DFT results

With PET-MAD-S 1.6 (machine-learned potential), we obtain for a 2D form of CaPb3I8 (+1.5% equibiaxial in-plane strain) (remark: without LO-TO splitting) a highest optical phonon frequency at Γ of 167 cm-1.
With PET-MAD-S 1.6+D3(BJ) (machine-learned potential), we obtain for cinnabar (HgS) (P3221) a bulk elastic modulus of 27 GPa. Measurements on it find a bulk modulus of 19.4 GPa (cinnabar, diamond-anvil powder XRD).
With r2SCAN, we obtain for cesium manganese triiodide (P63/mmc, No. 194) ((0001) biaxial strain, ε∥ = -3.6%, ε⊥ = 0) a largest local magnetic moment (spin contribution) of 4.441 μB, an energy relative to the unstrained structure of 13.10 meV per atom and a ⟨σ∥⟩ (tension positive) of -1.559 GPa. Measurements on unstrained CsMnI3 (P63/mmc) find an ordered moment of 3.7 μB (for Mn, at a low temperature, by neutron scattering).
Calculations on rock-salt indium monophosphide (Fm-3m, No. 225) with PBE+D4 yield a formation enthalpy of -0.04 eV atom⁻¹. Experiment gives InP (F-43m) a formation enthalpy of -70.2 kJ/mol (298 K, tin solution calorimetry).
Calculations on cubic perovskite PbMoO3 with PBE yield a bulk elastic modulus of 186 GPa.
With PBE, we obtain for Cs3ClBr2 (P-6m2, No. 187) a cell volume per atom of 48.2 A^3/atom.
Calculations on rock-salt VH (Fm-3m) with AM05 (remark: doubtful: the cell is unstable against strain in DFT) yield a C11 of 212.7 GPa, a C12 of 209.6 GPa and a C44 of -15.37 GPa.
Calculations on palladium ditelluride (Pa-3, No. 205) with rVV10 yield a longitudinal sound speed in the polycrystalline material of 3.602 km/s, a S-wave velocity of the polycrystalline material of 1.704 km/s and an elastic Debye temperature θD of 193.1 K. When PdTe2 (trigonal CdI2 type, P-3m1) is measured, the Debye temperature is 202 K (single crystal, calorimetric, thermal relaxation calorimetry).
With HSE06@PBE, we obtain for TaNbO5 (Pm, No. 6) ((001) biaxial strain, ε = +1%) a computed VBM–CBM gap of 3.47 eV.
With r2SCAN, we obtain for Sn4C3Ge (P3m1, No. 156) ((11-20) biaxial strain, ε = +1.5%) a density of states N(E) averaged over approximately EF ± 0.2 eV of 0.260 states/eV per atom.
Calculations on cubic lead(II) zirconate with RPBE yield an electron effective mass of 0.27 m_0.
With PET-OMat-S (machine-learned potential), we obtain for Ge3Si3C2 (R3m) a cell volume per atom of 16.2 A^3/atom.
With r2SCAN, we obtain for GaAl2AsSb2 (P3m1, No. 156) ((0001) biaxial strain, ε = -0.75%) an energy relative to the unstrained structure of 1.473 meV per atom and a ⟨σ∥⟩ (tension positive) of -1.058 GPa.
With PW91, we obtain for RhAl5 (Amm2) (-1.5% uniaxial strain along [010]) a computed VBM–CBM gap of 0.00 eV.
Calculations on CdSnSi2O7 (C2, No. 5) with WC yield a computed lowest direct bandgap of 2.703 eV.
With HSE06@PBE, we obtain for Ba2PbGeF12 (C2/m, No. 12) (under uniaxial strain of -3% in the [010] direction) a computed lowest direct bandgap of 5.519 eV.
Calculations on BaAs2 (P6/mmm, No. 191) (lattice parameters set to BaSi2 values) with PBE (remark: doubtful) yield a mean carrier speed at the Fermi energy of 6.663 10⁵ m/s.
Calculations on CoNiSi2 (Pmn21, No. 31) ((100) biaxial strain, ε = -2%) with PBE yield a density of states N(E) averaged over approximately EF ± 0.2 eV of 0.316 states/eV per atom, an energy relative to the unstrained structure of 3.359 meV per atom and a ⟨σ∥⟩ (tension positive) of -1.986 GPa.
Calculations on ordered Mg0.4Hg0.6S (Imm2, No. 44) with PBEsol yield a computed VBM–CBM gap of 0.69 eV.
Calculations on Pb3SnO4 (Pm, No. 6) ((001) biaxial strain, ε∥ = +2%, ε⊥ = 0) with HSE06@PBE yield a computed VBM–CBM gap of 2.48 eV.
Calculations on ordered Mg0.4Zn0.6O (R-3m, No. 166) (P = 9 GPa) with SevenNet-0 (machine-learned potential) yield a cell volume per atom of 9.5 A^3/atom.
Calculations on a 2D form of Ga2Sb2S3Te3 (lattice parameters set to Sc2Sb2S3Te3 values) with HSEsol (remark: doubtful) yield an EA of 4.65 eV.
With r2SCAN, we obtain for ordered Zr0.5Ti0.5N (R-3m, No. 166) (remark: doubtful: it includes the strain energy of another functional's geometry) a formation enthalpy of -1.93 eV atom⁻¹.
Calculations on SbAlPAs (P3m1, No. 156) with PET-MAD-S 1.6+D3(BJ) (machine-learned potential) yield a formation enthalpy of -0.13 eV atom⁻¹.